Calculated properties

Hf2SSe3 (space group P-3m1), P-3m1-type order, 25% pairs of dissimilar atoms | LDA (remark: doubtful: it includes the strain energy of another functional's geometry) | ΔE vs. P3m1 order 0.131 meV/atom
CoIrAl5 (space group Cm) | PBEsol | mean Ir-site bond distance (CN = 12) 2.721 angstrom
B2 MnPd (space group Pm-3m) | PBEsol | electronic DOS in a window of about ±0.4 eV centered on the Fermi energy 0.656 states/eV per atom
Be3InPAs2 (space group P-6m2) | PBE | average volume per atom 17 Å³ per atom
Zr3TiN4 (space group Pmmm), -0.8% biaxial strain in the (010) plane | PET-OMAD-S (machine-learned potential) | energy difference ΔE with respect to the unstrained lattice 2.710 meV/atom | average in-plane stress (tensile positive) -4.941 GPa
LaNdH6 (space group R-3m) | PBE | lattice constant a 3.866 angstrom | c-axis lattice parameter 18.94 angstrom | density 5.877 g/cm^3 | avg. NN distance rNN 2.338 angstrom | shortest bond length from H to its first coordination sphere 2.325 angstrom | longest center-to-vertex distance in the H coordination polyhedron 2.730 angstrom
cubic perovskite PbZrO3 | LAK | bulk modulus 164 GPa; vs experimental value: PbZrO3 (orthorhombic perovskite, Pbam): bulk modulus = 154 GPa
Cs2Ge2Cl3Br3 (space group Cm), at p = 0.5 GPa | PBEsol | conduction-band effective mass 0.12 m_0
CsCl-type LiAu (space group Pm-3m) | r2SCAN | electronic DOS in a window of about ±0.2 eV centered on the Fermi energy 0.227 states/eV per atom | average electron speed at the Fermi level 11.60 10⁵ m/s
Zr3Ti3C4 (space group P3m1) | PBEsol (remark: doubtful) | c-axis lattice parameter 15.73 angstrom
Rb2MnTe2 (space group Ibam), at p = 4 GPa | PBEsol+U | total magnetic moment per atom 1.0 μB/atom
cubic perovskite LaCoO3 | HSEsol (remark: doubtful) | largest local spin magnetic moment μ_spin 0.007 μB
InB2As3 (space group P-3m1) | LDA | theoretical bandgap 0.0 eV
wurtzite CdTe (space group P63mc) | PBEsol (remark: without LO-TO splitting) | maximum zone-center phonon frequency (no LO-TO splitting) 145 1/cm; vs experimental value: CdTe (F-43m): highest zone-centre phonon = 141 cm⁻¹ (Raman scattering)
TiVO4 (space group P21/c) | PET-OMat-S (machine-learned potential) | average volume per atom 10 Å³ per atom
hcp Sr | rev-vdW-DF2 | electronic DOS in a window of about ±0.2 eV centered on the Fermi energy 1.173 states/eV per atom | average electron speed at the Fermi level 3.107 10⁵ m/s